Computed values

crystal & symmetry & case & method & remark & result & experimental value \\
\hline
monoclinic Cu2HgSnTe2Se2 & C2, #5 & - & r²SCAN+rVV10 & - & volume 26.9 Å³/atom & - \\
AlSiTe & #166 & - & optB86b-vdW & - & volume 27.2 Å³/atom & - \\
Ba$_{5}$SnBr$_{4}$ & #87 & - & DFT-r2SCAN & - & volume 39.0 Å³/atom & - \\
Mg$_{3}$H$_{4}$O & #156 & (0001) surface plane & r²SCAN+rVV10 & - & surface energy 0.10 J/m2 & - \\
Li$_{2}$CaGe$_{2}$Te$_{4}$ & #166 & - & DFT-HSE06 & - & theoretical smallest direct band-gap energy E$_{g}$,dir 2.09 eV; theoretical band gap with SOC 1.91 eV & - \\
CsAg$_{3}$Hg$_{2}$SnAs$_{4}$Se$_{12}$ & #1 & temperature: 300 & r²SCAN+rVV10 & - & κ$_{L}$ along the highest-κ direction at room temperature (r2SCAN, BTE) 0.25 W/m·K; Tr(κ$_{L}$)/3 of the isotopically pure material at room temperature (BTE, r2SCAN functional) 0.23 W/m·K; r2SCAN BTE 4ph share of heat-carrying phonon scattering at room temperature 24.5 %; phonon mean free path at 50% cumulative lattice thermal conductivity at room temperature (BTE, r2SCAN) 5.1 nm; a-axis lattice thermal conductivity at room temperature (r2SCAN, phonon BTE) 0.23 W/m·K; component of the lattice thermal conductivity tensor along b at room temperature (DFT-r2SCAN, BTE) 0.23 W/m·K & - \\
ScW$_{3}$C & #123 & - & DFT-r2SCAN & - & volume 14.8 Å³/atom & - \\
GaSn$_{3}$Sb$_{4}$ & #221 & - & r²SCAN, from the Fermi surface & - & average Drude plasma frequency 7.62 eV & - \\
HfTiN$_{2}$ & #194 & spin-orbit: if heavy & the Boltzmann equation for a metal (r²SCAN, scaled by Ziman's formula, with PBEsol's spin-orbit correction) & - & electrical resistivity due to phonon scattering at 77 K in the Ziman approximation, using r2SCAN with any correction for spin-orbit interaction 4.24 μΩ cm & - \\
Bi$_{8}$SiF$_{6}$ & #1 & (10$\bar{1}$) surface plane & DFT-r2SCAN & - & surface energy 0.11 J/m2 & - \\
MgAlB$_{4}$ & #71 & (001) surface plane & DFT-r2SCAN & - & surface energy 1.82 J/m2 & - \\
Na$_{8}$Li(CN$_{2}$)$_{3}$(N$_{3}$)$_{3}$ & #123 & - & DFT-r2SCAN & - & magnetic moment per atom 0.00 μB/atom & - \\
MnGeO4 & Cmmm & - & r²SCAN+U & - & modulus of elasticity in shear 139 GPa; Young's modulus E 352 GPa & - \\
Ag$_{3}$Au$_{3}$Ge$_{10}$P$_{12}$ & #5 & - & r²SCAN's bands fitted to HSE06's (with spin-orbit coupling) & - & band gap used in the calculation (HSE06 with spin-orbit coupling) 0.78 eV & - \\
ScAsS & #156 & - & DFT-r2SCAN & - & heat of formation -1.48 eV atom⁻¹ & - \\
wadeite-type Tl$_{2}$TiSi$_{3}$O$_{9}$ & - & - & DFT-r2SCAN & - & density ρ 5.58 g/cm^3; E$_{hull}$ (compound itself excluded from the hull) -13 meV per atom; cohesive energy 5.90 eV atom⁻¹ & - \\
Ge$_{4}$Mo$_{3}$N$_{9}$ & #194 & - & r²SCAN, for the best-conducting or the mean polarisation & - & first plasmon energy E$_{p}$ (best-conducting or mean polarisation) 0.69 eV & - \\
L12 PdCu$_{3}$ & - & - & DFT-PBEsol & - & modulus of elasticity in shear 57 GPa; Young's modulus E 154 GPa & - \\
NiCoTaB2 & I-4m2 & (112) slab, no spin & DFT-r2SCAN & - & work function 4.89 eV & - \\
MgBeS$_{2}$ & #122 & - & DFT-r2SCAN & - & volume 18.1 Å³/atom & - \\
CaPbCu$_{2}$SnTe$_{4}$ & #1 & - & r²SCAN+rVV10 & - & volume 29.3 Å³/atom & - \\
MgNiO$_{3}$ & #148 & - & r²SCAN+U & - & density ρ 4.68 g/cm^3; E$_{hull}$ (compound itself excluded from the hull) 78 meV per atom & - \\
LiBiS2 & Pnma & - & DFT-r2SCAN & - & clamped-ion dielectric permittivity ε(∞) 6.72; lowest optical phonon frequency at Γ 15 cm⁻¹; maximum phonon frequency ω$_{max}$ at Γ (with NAC) 426 cm⁻¹; mean polar phonon frequency 108 cm⁻¹ & - \\
Cu$_{3}$Se$_{4}$ & #166 & (01$\bar{1}$2) surface plane & r²SCAN+rVV10 & - & surface energy 0.40 J/m2 & - \\
Co$_{2}$Ni$_{5}$Si$_{14}$ & #12 & - & DFT-r2SCAN & - & density ρ 5.00 g/cm^3; E$_{hull}$ (compound itself excluded from the hull) 0 meV per atom; cohesive energy 5.08 eV atom⁻¹; density of states at the Fermi energy 0.11 per eV per atom & - \\
Pt$_{2}$Ga$_{2}$Ge & #164 & (01$\bar{1}$1) surface plane & DFT-r2SCAN & - & surface energy 0.53 J/m2 & - \\
SrAc$_{2}$H$_{4}$S$_{2}$ & #139 & - & DFT-HSE06 & - & theoretical smallest direct band-gap energy E$_{g}$,dir 2.86 eV & - \\
Li2Ca6Sc4O11 & R-3m & - & DFT-PBEsol & - & magnetic moment per atom 0.00 μB/atom & - \\
GeSiO$_{4}$ & #65 & temperature: 300 & DFT-r2SCAN & - & κ$_{L}$ along the highest-κ direction at room temperature (r2SCAN, BTE) 67.59 W/m·K; Tr(κ$_{L}$)/3 of the isotopically pure material at room temperature (BTE, r2SCAN functional) 54.85 W/m·K; r2SCAN BTE 4ph share of heat-carrying phonon scattering at room temperature 2.0 %; phonon mean free path at 50% cumulative lattice thermal conductivity at room temperature (BTE, r2SCAN) 63.4 nm; a-axis lattice thermal conductivity at room temperature (r2SCAN, phonon BTE) 40.63 W/m·K; component of the lattice thermal conductivity tensor along b at room temperature (DFT-r2SCAN, BTE) 49.03 W/m·K & - \\
(SF$_{3}$)(BF$_{4}$) & #62 & - & optB86b-vdW & - & volume 12.9 Å³/atom & volume = 13.77 Å³/atom (diffraction) \\
C$_{14}$H$_{24}$ & #12 & - & the Bethe-Salpeter equation (on r²SCAN's bands) & - & Bethe-Salpeter binding energy E$_{b}$ of the first singlet exciton 0.996 eV; energy spacing from the lowest singlet exciton (S$_{1}$) to the first nondark one 68 meV; singlet–triplet exchange splitting of the lowest exciton 2351.9 meV & - \\
Ca$_{3}$Mg$_{6}$SnGeSi$_{3}$ & #173 & (11$\bar{2}$2) surface plane & DFT-r2SCAN & may be polar & surface energy 0.90 J/m2 & - \\